Q: What does r²SCAN+rVV10 give for wurtzite cadmium selenide?
A: The bulk modulus is 54 GPa.
In the lab, it shows a bulk modulus of 53 GPa (wurtzite).

Q: What does GGA-PBEsol give for CuAu-I ordered GaInAs2 [P-4m2]?
A: The bulk modulus is 62 GPa.